First-principles data

| Compound | Space group | System | Method | Calculated direct band gap [eV] | experiment |
|---|---|---|---|---|---|
| InGa2AlP4 | Amm2, No. 38 | -1% biaxial strain parallel to (100) | r2SCAN meta-GGA | 1.724 | - |
| double perovskite Ba2YNbO6 | - | +1.5% [111] uniaxial strain, lateral dimensions fixed | HSE06@PBE | 4.762 | unstrained Ba2YNbO6 (Fm-3m): band gap = 3.8 eV (powder, diffuse reflectance) |
| KMgScN2 | P-4m2, No. 115 | +2.4% [001] uniaxial strain, lateral dimensions fixed | GW (G0W0@PBE) | 3.304 | - |
| Cu2HgGeS4 | I-42m, No. 121 | constrained to the Cu2FeGeS4 lattice | PBE+rVV10L | 0.450 | unstrained Cu2HgGeS4 (high-temperature orthorhombic, Pmn21): band gap = 1.6 eV |
| Al2PSb | P-4m2, No. 115 | +2.4% [100] uniaxial strain, lateral dimensions fixed | PW91 | 0.529 | - |
| CsRbSr2Cl6 | Amm2, No. 38 | - | DFT (PBE) | 5.221 | - |
| Mg2ZnO3 | P-3m1, No. 164 | -1.6% biaxial strain parallel to (0001) | DFT (PBEsol) | 3.234 | - |
| HfSiO4 | F-43m, No. 216 | - | r2SCAN meta-GGA | 5.391 | - |
| Sc2Ti2O7 | C2/m | +0.75% biaxial strain in the (010) plane | DFT (PBEsol) | 3.834 | - |
| InAlP2 | P-4m2, No. 115 | - | r2SCAN meta-GGA | 2.127 | Al0.5In0.5P (alloy, F-43m): smallest direct gap = 2.69 eV (film, 5 K) |
| Ge2SiN4 | Pm, No. 6 | strained +3.6% in shear between [001] and [010] | DFT (PBEsol) | 2.811 | - |
| WSeTe | - | 2D form | PBE0@PBE | 2.757 | - |
| SnGeO4 | Cmmm, No. 65 | ε_[001] = +1.5%, uniaxial | HSEsol | 2.628 | - |
| Li2TaNbS6 | R3 | - | HSE06@PBE | 1.833 | - |
| Ba2ZnSb2 | Ibam, No. 72 | constrained to the Ba2ZnBi2 lattice | DFT (PBEsol) | 0.493 | - |
| Hf2SSe3 | P3m1, No. 156 | - | HSE06 hybrid DFT | 2.024 | Hf2SSe3 (alloy, P-3m1): band gap = 1.35 eV (300 K, optical absorption edge) |